According to HSE06 hybrid DFT, Cd₃S₂Te (space group P3m1) has a theoretical smallest direct gap of 0.699 eV.
According to PBEsol0, InGaN2 (space group Pmn21) has a theoretical smallest direct gap of 2.030 eV. In the lab, In0.5Ga0.5N (alloy, wurtzite, P63mc) shows a band gap of 1.75 eV (film, 295 K, optical absorption).
According to HSE06 hybrid DFT, LiH2OCl (space group Cmcm) (+0.75% biaxial strain in the (100) plane) has a theoretical smallest direct gap of 6.781 eV.
According to HSE06 hybrid DFT, Al₂HfO₆Zn (space group P3̄m1) has a theoretical smallest direct gap of 2.753 eV.
At the DFT (PBE) level, Sr4ZrTi3O12 (space group Pmmm) (at 6 GPa) shows a theoretical smallest direct gap of 2.200 eV.
According to DFT (PBEsol), Al3P2As (space group P3m1) (on the lattice of Ga3P2As) has a theoretical smallest direct gap of 2.386 eV.
At the HSE06@PBE level, N₂SiZn (space group P3m1) (+1.6% uniaxial strain along [1-100], other dimensions held) shows a theoretical smallest direct gap of 2.092 eV.
At the HSE06@PBE level, baddeleyite (O₂Zr) shows a theoretical smallest direct gap of 5.641 eV. Measurements on O2Zr (P21/c) find a smallest direct gap of 5.3 eV (monoclinic, electron energy loss spectroscopy).
According to RPBE, M-O₄TaY (space group C2/c) has a theoretical smallest direct gap of 4.277 eV. Measurements on it find an optical gap of 5.0 eV (single crystal, absorption edge from Tauc plots of polarized transmittance).
At the PW91 level, SiGe (space group P-3m1) shows a theoretical smallest direct gap of 0.634 eV.
At the HSE06@PBE level, Mg₃SSe₂ (space group I4̄m2) shows a theoretical smallest direct gap of 3.611 eV.
At the HSE06 hybrid DFT level, GaN₂Sc (space group R3̄m) shows a theoretical smallest direct gap of 3.970 eV.
At the HSE06@PBE level, Pb2AsTaO6 (space group Amm2) (on the lattice of Pb2SbTaO6) shows a theoretical smallest direct gap of 2.414 eV.
According to GW (G₀W₀@PBEsol), cubic AlSb (+1.6% uniaxial strain along [110], other dimensions held) has a theoretical smallest direct gap of 1.833 eV. In experiments on unstrained AlSb (F-43m), the smallest direct gap is 2.22 eV.
At the DFT-LDA level, ScTaCl8 (space group P2) (+2.25% shear strain between [010] and [100]) shows a theoretical smallest direct gap of 1.909 eV.
According to HSE06@PBE, Si₇Sn (space group Pm) (-1.5% biaxial strain in the (001) plane, other dimensions held) has a theoretical smallest direct gap of 0.745 eV.